{"compound": "SnAt2", "system": "sheet, two layers, parallel, At over Sn", "method": "rVV10", "ionisation energy [eV]": 5.51}
{"compound": "LaFeAl3", "space_group": "Pm-3m", "method": "MACE-MPA-0 (machine-learned potential)", "Poisson's ratio from the Hill-averaged bulk and shear moduli": 0.194, "longitudinal wave speed c_L in a polycrystal [km s⁻¹]": 5.750, "transverse sound velocity v_t of the polycrystalline aggregate [km s⁻¹]": 3.545, "θ_D from elastic constants [K]": 437.0}
{"compound": "B2 rhodium aluminide", "space_group": "Pm-3m", "measured": "formation enthalpy = -212.7 kJ/mol (powder, direct synthesis calorimetry)", "method": "DFT (PBEsol)", "formation energy from the elements [eV/atom]": -1.10}
{"compound": "AuMnS2", "space_group": "P2/c", "method": "HSE06 hybrid DFT", "magnetic moment [μB/atom]": 0.50}
{"compound": "ordered Ta0.5Nb0.5Pd", "space_group": "Pccm", "system": "2 + 2 superlattice", "method": "r2SCAN meta-GGA", "formation energy from the elements [eV/atom]": -0.34}
{"compound": "Li2SiS3", "space_group": "Cc", "method": "SevenNet-0 (machine-learned potential)", "formation energy from the elements [eV/atom]": -1.06}
{"compound": "HfZrInN", "space_group": "P2/c", "system": "2 + 2 superlattice", "method": "DFT (PBEsol)", "calculated band-gap energy [eV]": 0.00}
{"compound": "LiSmTeSe", "space_group": "R-3m", "system": "2 + 2 superlattice", "method": "PET-OMat-S (machine-learned potential)", "G_VRH [GPa]": 19.02, "Hill-averaged Young's modulus [GPa]": 48.41, "elastic modulus C11 [GPa]": 72.37, "elastic modulus C12 [GPa]": 23.64, "elastic modulus C13 [GPa]": 19.96, "elastic modulus C33 [GPa]": 51.86}
{"compound": "ScSF", "space_group": "P4/nmm", "method": "HISS+SOC", "orientationally averaged effective hole mass (harmonic average) [m₀]": 0.506}
{"compound": "Li4SiGeTe6", "space_group": "Pmm2", "system": "1 + 1 superlattice", "method": "r2SCAN meta-GGA", "remark": "doubtful: the gap is so narrow that the bands may be inverted", "orientationally averaged effective hole mass (harmonic average) [m₀]": 0.765}
{"compound": "rock-salt strontium oxide", "space_group": "Fm-3m", "measured": "bulk modulus = 91.3 GPa (powder)", "method": "MACE-MPA-0+D3(BJ) (machine-learned potential)", "bulk modulus K [GPa]": 92}
{"compound": "NbRuCoPt", "space_group": "Pmmm", "method": "RPA@r2SCAN", "formation energy from the elements [eV/atom]": -0.37}
{"compound": "Mn5Fe", "space_group": "Cmmm", "method": "r2SCAN meta-GGA", "remark": "doubtful", "G_VRH [GPa]": 77.99, "Hill-averaged Young's modulus [GPa]": 182.6, "maximum phonon frequency at Γ (simulation cell) [cm^-1]": 307.0, "Poisson's ratio from the Hill-averaged bulk and shear moduli": 0.171, "longitudinal wave speed c_L in a polycrystal [km s⁻¹]": 5.279, "transverse sound velocity v_t of the polycrystalline aggregate [km s⁻¹]": 3.326}
{"compound": "Au3GaTe4", "space_group": "I-42m", "method": "DFT (PBEsol)", "formation energy from the elements [eV/atom]": -0.07}
{"compound": "TiCr2", "space_group": "Fd-3m", "measured": "a = 6.943 Å", "method": "r2SCAN meta-GGA", "unit-cell parameter a [angstrom]": 6.823, "density [g/cm3]": 6.351, "nearest-neighbor distance averaged over all atoms [angstrom]": 2.551, "average distance d_avg from Ti to the 16 nearest atoms [angstrom]": 2.860}
{"compound": "niobium arsenide (NbAs)", "space_group": "I4_1md", "measured": "Debye temperature = 450 K (Weyl semimetal phase, single crystal, calorimetric, thermal relaxation calorimetry)", "method": "HSE06 hybrid DFT", "elastic modulus C44 [GPa]": 89.89, "Poisson's ratio from the Hill-averaged bulk and shear moduli": 0.272, "longitudinal wave speed c_L in a polycrystal [km s⁻¹]": 6.224, "transverse sound velocity v_t of the polycrystalline aggregate [km s⁻¹]": 3.484, "θ_D from elastic constants [K]": 446.9}